DFT results

Within r²SCAN, the sodium strontium nickel oxide NaSr6Ni3O12 (space group R32) (remark: the magnetic order is undecided) is found to have a highest magnetic moment on any atom of 1.89 μ_B, a Js of 0.12 T and an energy change from FM to the most stable non-FM ordering of -1 meV per magnetic atom. the nickel tantalum silicide Ni2TaSi (space group P63mc) was studied in r²SCAN, where its net magnetic moment μ equals 0.00 μB/atom. the yttrium boride Y3B4 (space group Immm) (spin-unpolarized) was studied in r²SCAN, where its E_form equals -0.49 eV atom⁻¹. Within r²SCAN, intermetallic Fe3CoCuAl5 (space group Pm) is found to have an E_form of -0.28 eV atom⁻¹. ReN2 (space group P21/c) was studied in GGA-PBEsol, where its volumetric mass density equals 13.40 g cm⁻³, its E_hull (compound itself excluded from the hull) equals 23 meV per atom and its DOS at EF equals 0.04 per eV per atom. intermetallic CrRu4Ga2Al (space group I4mm) (double counting: fixed, kelvin: 600) was studied in PBEsol+DMFT at 600 K with a fixed double counting, where its relative DMFT spectral weight of the magnetic ions at the poorer gap edge (taken as 0 for no gap or a gap set by a wide band) equals 0.00 %. The (001) facet of potassium iron oxide KFeO2 (space group Pbca) was studied in r²SCAN, where its γ_surf equals 1.06 J/m². Within r²SCAN, intermetallic CrAl2 (space group I4/mmm) is found to have a highest magnetic moment on any atom of 2.25 μ_B, a Js of 0.00 T, an abs(P(EF)) of 0.00 % and an energy change from FM to the most stable non-FM ordering of -60 meV per magnetic atom. Within r²SCAN+DMFT at 600 K with a fixed double counting, ordered HfNbMn3Ga0.5Al0.5 (space group R3m) is found to have a relative DMFT spectral weight of the magnetic ions at the poorer gap edge (taken as 0 for no gap or a gap set by a wide band) of 0.00 %. the nickel beryllium silicide NiBeSi (space group Pnma) was studied in r²SCAN, where its atomic volume equals 10.2 Å^3/atom. the tungsten nitride WN2 (space group P42nm) (spin-unpolarized) was studied in r²SCAN, where its atomic volume equals 11.7 Å^3/atom. Experiment gives WN2 (R-3m) a volume of 13.18 Å³/atom (diffraction). SnFe2AgC2O4F12 (space group C2/m) was studied in r²SCAN+rVV10 (remark: the magnetic order is undecided), where its highest magnetic moment on any atom equals 3.92 μ_B and its Js equals 0.33 T. Within r²SCAN, Ca2FeGeO6 (space group P21/c) is found to have a volumetric mass density of 4.78 g cm⁻³, an E_hull (compound itself excluded from the hull) of 68 meV per atom and a cohesive energy of 5.32 eV atom⁻¹. Within r²SCAN, BaMgSn2Se6 (space group P-31m) is found to have an atomic volume of 30.6 Å^3/atom. the niobium selenide Nb2Se3 (space group P6322) (j: 0.15, double counting: fixed, bands: r2scan, kelvin: 600) was studied in r²SCAN+DMFT at 600 K with J = 0.15 eV and a fixed double counting, where its relative DMFT spectral weight of the magnetic ions at the poorer gap edge (taken as 0 for no gap or a gap set by a wide band) equals 0.00 %. Within r²SCAN+U, the cobalt iron osmium oxide Co2FeOsO6 (space group R3) is found to have a net magnetic moment μ of 0.20 μB/atom. the nickel tungsten oxide Ni2WO6 (space group Pbcn) was studied in r²SCAN+U (remark: the magnetic order is undecided), where its highest magnetic moment on any atom equals 1.64 μ_B, its Js equals 0.50 T, its abs(P(EF)) equals 100 % and its energy change from FM to the most stable non-FM ordering equals 1 meV per magnetic atom. Within HSE, CsFeMoO5 (space group Pna21) is found to have a theoretical E_gap of 3.10 eV. the cesium magnesium fluoride Cs4Mg3F10 (space group Cmce) was studied in G0W0@r²SCAN, before the exciton, where its theoretical Eg (G0W0, no excitonic correction) equals 10.84 eV. the lithium beryllium phosphide LiBeP (space group P63/mmc) was studied in the relaxation of a second structure type (r²SCAN), where its theoretical Kohn–Sham gap of the half-Heusler phase equals 1.50 eV. Within r²SCAN, LiBa4OsO10B2 (space group I-42m) is found to have a highest magnetic moment on any atom of 1.32 μ_B, a Js of 0.00 T and an energy change from FM to the most stable non-FM ordering of -16 meV per magnetic atom. Within r²SCAN, Sc2WCoOs4B2 (space group P4/mmm) is found to have an E_form of -0.12 eV atom⁻¹. Within r²SCAN+U, the calcium iron scandium oxide CaFeScO4 (space group P4122) is found to have a volumetric mass density of 3.89 g cm⁻³ and an E_hull (compound itself excluded from the hull) of 101 meV per atom. Within r²SCAN, the magnesium mercury oxide Mg2HgO3 (space group R-3m) is found to have an E_form of -2.09 eV atom⁻¹.